formula  symmetry  system  experiment  method  remark  result
Ir2Al9(0 0 1) surface  P21/c  film 4.4 angstroms in thickness  -  DFT-PBE  -  mean distance to the nearest neighbour 2.458 Å; distance between the film's outermost nuclei 4.089 Å; shortest distance between two atoms 2.400 Å
SnPb3TeSSe2  -  2D form  -  DFT-PBE  doubtful  ionization potential 4.26 eV
sodium hydride(0 0 1) surface  Fm-3m  film 16.8 angstroms in thickness  -  HSE06@PBE  -  ionization potential 4.91 eV
NbMoSe4  P-6m2  antimony atom occupying a selenium lattice site (Sb(Se)) (next to 3 Mo), Sb doping level: 25%  -  r2SCAN+rVV10  -  density of states within about 0.4 eV of the Fermi level 0.749 states/eV per atom
TaWSi4(0 1 0) surface  Cmmm  film 12.0 angstroms in thickness  -  DFT-PBEsol  -  surface energy 2.48 J/m²
ordered Sc0.5Al0.5N  R-3m  -  -  hybrid DFT (HSE06)  -  computed widest gap near the Fermi level 1.922 eV; computed gap between filled and empty levels 1.922 eV
Na10In2Se7S  Pm  -  -  DFT-PBEsol  -  density 3.394 g/cm³; mean distance to the nearest neighbour 2.711 Å; lattice constant a 6.905 Å; lattice constant b 9.157 Å; lattice constant c 8.081 Å; β of the conventional cell 90.59 °
ordered Hf0.5Ti0.5O2  C2/m  -  -  DFT-PBEsol  -  volume 12.6 Å³ per atom
Zr3Te4S2  -  sheet  -  DFT-PBEsol  -  mean distance to the nearest neighbour 2.685 Å; height between the outermost atoms 3.687 Å; lattice constant a 6.592 Å; lattice constant b 11.38 Å; mean distance from Te to its 3 nearest neighbours 2.890 Å; mean distance from S to its 3 nearest neighbours 2.528 Å
MgHgZn3S5  R3m  (11-20) surface, 3.9 Å film  -  DFT-PBEsol  -  electron affinity 3.59 eV
NaBaP  P-62m  -  a = 7.94, c = 4.676 Å (diffraction)  DFT-PBEsol  -  lattice constant a 7.853 Å; lattice constant c 4.630 Å; density 3.854 g/cm³; mean distance to the nearest neighbour 3.088 Å; mean distance from P to its 9 nearest neighbours 3.173 Å
Hf2Ti2NbN5(0 1 0) surface  Imm2  film 4.4 angstroms in thickness  -  DFT-PBE  doubtful: it includes the strain energy of another functional's geometry  surface energy 1.34 J/m²
GeC2Si3N8  Pm  -  -  DFT (LDA)  -  computed band gap 1.91 eV
Al5Sb2PAs2  Cm  -  -  PET-MAD-S 1.6 (machine-learned potential)  -  shear modulus (Hill average) 35.26 GPa; Young's modulus (Hill average) 88.77 GPa; highest zone-centre vibration of the computed cell 393.8 cm⁻¹; energy of mixing from Al5P3As2 and Al5Sb3As2 in the Imm2 structure 25.97 meV/atom
SD-Li2PNO2  -  neutral vacancy on the nitrogen sublattice (V(N)), supercell size: 48 atoms  -  r2SCAN+D3(BJ)-ATM  -  net spin moment of the cell 1 μB; largest spin moment on one atom 0.081 μB
Ta2NbN3  P-62c  -  -  DFT (r2SCAN)  -  density of states within about 0.4 eV of the Fermi level 0.101 states/eV per atom